Simulation summary

crystal	space group	method	remark	bulk modulus B0 [GPa]	experiment
LuAgF4	#123	PET-MAD-S 1.6 (machine-learned potential)	-	94	-
MgGa2SnN4	#25	PET-MAD-S 1.6 (machine-learned potential)	-	150	-
La4In2O	#139	GGA-PBEsol	-	57	-
WC-type niobium nitride	-	PET-OMAD-S (machine-learned potential)	-	295	NbN (hexagonal epsilon-NbN, P63/mmc): bulk modulus 373.3 GPa (ceramic, 300 K, ultrasonic interferometry)
MgCu2SiSSe3	#8	MACE-MPA-0 (machine-learned potential)	-	62	-
BaNb2F6	#162	GGA-PBEsol	-	94	-
Mg8SeSTe6	#6	PET-OMat-S (machine-learned potential)	-	36	-
TiAuAl	#107	PET-OMAD-S (machine-learned potential)	-	129	-
KNa2Bi	Fm-3m	GGA-PBEsol	-	18	-
In2Al2N3Sb	#5	GGA-PBEsol	-	111	-
Ba3SSe2	#15	GGA-PBEsol	-	42	-
CaTaGe	P4/nmm	PET-OMAD-S (machine-learned potential)	-	72	-
Zn5Se4Te	#44	PET-OMAD-S+D3(BJ) (machine-learned potential)	-	64	-
Rh2CdSn3	Fmmm	PET-MAD-S 1.6 (machine-learned potential)	-	97	-
Cd3Mg2S4Te	#160	GGA-PBEsol	-	54	-
CaPdAu6	#139	PET-MAD-S 1.6 (machine-learned potential)	-	110	-
EuMg2Ag	Cmcm	GGA-PBEsol	-	41	-
RbCs4F5	#12	HSE	-	23	-
VGe2 (vanadium digermanide)	#139	GGA-PBEsol	-	147	-
KNaCu2Te2	#164	MACE-MPA-0 (machine-learned potential)	-	29	-
SnPb3Ge8	#8	MACE-MPA-0 (machine-learned potential)	-	46	-
BaPtTe	#109	PET-OMat-S (machine-learned potential)	-	56	-
ZrAuCu	#107	GGA-PBEsol	-	155	-
MgZn2Se3	#119	PET-OMat-S (machine-learned potential)	-	52	-
LaSF	P-6m2	GGA-PBEsol	-	96	-
Mg5PdAl	#123	SG4	-	55	-
SrYSi	I4/mmm	PET-OMAD-S (machine-learned potential)	-	41	-
Ti3W5	#229	r²SCAN	-	230	-
Ni3CuSi2	P6/mmm	MACE-MPA-0 (machine-learned potential)	-	149	-
FeCu4In	F-43m	PET-OMat-S (machine-learned potential)	not the ground state	111	-
SrMgCu2	R-3m	HSE	-	37	-
Ir5RhSi4	#12	GGA-PBEsol	-	260	-